DFT results

Crystal, Space group, System, Method, Remark, Result, experiment
Bi1 F6 N1 Se2, "Cmmm, no. 65", -, DFT (PBEsol), doubtful: it includes the strain energy of another functional's geometry, E_form -1.14 eV atom⁻¹, -
Ga2 Li2 S6 Si1, "Cc, no. 9", -, hybrid DFT (HSE06), -, average Ga-site bond length (4 nearest neighbors) 2.306 angstrom, -
Bi1 La1 Mg2 O6, "R3, no. 146", -, HSEsol, -, electron effective mass m* 0.52 m₀, -
Bi1 Pd2 Te1, "P-6m2, no. 187", +2.4% uniaxial strain parallel to [1-100], DFT (r2SCAN), -, mean transverse strain ε_trans -0.948 %, -
1T-Nb2CS2, P-3m1, -, rev-vdW-DF2, -, mean atomic volume 15.9 Å^3/atom, volume 15.82 Å³/atom (diffraction)
ordered Zr0.375Hf0.625Si, "Pm, no. 6", -, WC, -, density of states within about 0.4 eV of the Fermi energy 0.285 states/eV per atom, -
C22H25Br2NO2S2Sn, "P-1, no. 2", -, DFT (PBEsol), -, directionally averaged hole effective mass (harmonic mean) 3.833 m₀, -
C4 O1 V4 W1, "R-3m, no. 166", -, PET-MAD-S 1.6 (machine-learned potential), -, G_Hill 127.4 GPa; Young's modulus (Voigt–Reuss–Hill average) 329.5 GPa; second-order elastic constant C11 447.4 GPa; second-order elastic constant C12 170.7 GPa; second-order elastic constant C13 185.1 GPa; second-order elastic constant C33 408.8 GPa, -
Ag2 Pt5 Zr1, "I4/mmm, no. 139", -, hybrid DFT (HSE06), -, E_form -0.61 eV atom⁻¹, -
Ca1 Hf1 O6 Pb2, "F-43m, no. 216", -, OFR2, -, optical absorption threshold at 10 per micron 3.601 eV; 589 nm reflectivity 19.10 %; index of refraction at 589 nm 2.553; extinction coefficient k at 589 nm 0.000; index of refraction at 193 nm 2.057; extinction coefficient k at 193 nm 1.425, -
Al1 Co2 Si1, "Fm-3m, no. 225", ferromagnetic configuration, DFT (PBEsol), -, a-axis lattice constant 5.561 angstrom; mass density 6.680 g/cm³; avg. NN distance rNN 2.408 angstrom, -
TiNi4S4, I-42m, -, MS1, -, mean atomic volume 15.6 Å^3/atom, -
rock-salt tantalum monocarbide, -, -, DFT (PBEsol), -, incompressibility 347 GPa, bulk modulus 330 GPa
ordered Ba0.8Ca0.2O, "I4/m, no. 87", -, rigid-ion Morse (force field), -, second-order elastic constant C44 19.68 GPa; Poisson's ratio from the Hill-averaged bulk and shear moduli 0.278; longitudinal acoustic velocity (polycrystalline average) 4.300 km s⁻¹; isotropic aggregate VS 2.383 km s⁻¹; Debye temperature from elastic constants 294.8 K, -
Nb4 Pt3 Rh1, "Pmmm, no. 47", -, rev-vdW-DF2, -, density of states within about 0.2 eV of the Fermi energy 0.631 states/eV per atom, -
Cu4CoAl5, P4/mmm, -, DFT (r2SCAN), -, net magnetization 0.07 μB per atom, -